Calculated properties

formula & space group & case & theory & volume [Å³ per atom] & lab value \\
\hline
MoReS2Se2 & Cm & - & PBE+D3(BJ) & 18 & - \\
half-Heusler TiPtSn & - & - & r²SCAN & 20 & volume 19.48 Å³/atom (diffraction) \\
tungstenite (tungsten disulphide) & P6$_{3}$/mmc & - & rev-vdW-DF2 & 18 & volume 17.68 Å³/atom (diffraction) \\
calcium selenogallate & I$\bar{4}$ & - & r²SCAN & 27 & CaGa2Se4 (Fddd): volume 25.00 Å³/atom (diffraction) \\
Cs2CuInI6 & Fm-3m & at 4 GPa & PBE+D3 & 36 & - \\
W$_{2}$MoSi$_{6}$ & C222 & (100) biaxial strain, ε = +2.4% & PET-OMAD-S (machine-learned potential) & 14 & - \\
Zr$_{2}$TiVC$_{4}$ & Pmmm & +1% strain applied along the [100] axis & GGA-PBE & 11 & - \\
TiGe$_{2}$O$_{6}$ & C2 & (010) biaxial strain, ε = -2% & rigid-ion Morse (force field) & 17 & - \\
Bi$_{2}$Sb$_{2}$Se$_{3}$Te$_{3}$ & R3m & +1% strain applied along the [1$\bar{1}$00] axis & SevenNet-l3i5+D3(BJ) (machine-learned potential) & 30 & - \\
HfTi3O8 & C2/m & -1.5% uniaxial strain along [010] & PET-MAD-S 1.6 (machine-learned potential) & 11 & - \\
Ta2Be & I4/mcm & - & GGA-PBEsol & 14 & - \\
LiNbSO & Imm2 & - & GGA-PBE & 16 & - \\
PbSn$_{4}$Te$_{5}$ & I4/mmm & - & GGA-PBEsol & 32 & - \\
Ba$_{4}$InNbO$_{8}$ & C2/m & at 3 GPa & r²SCAN & 16 & - \\
GeZn$_{2}$O$_{3}$ & P3m1 & - & GGA-PBE & 14 & - \\
PtSi$_{2}$C$_{2}$Sn & Imm2 & - & GGA-PBE & 14 & - \\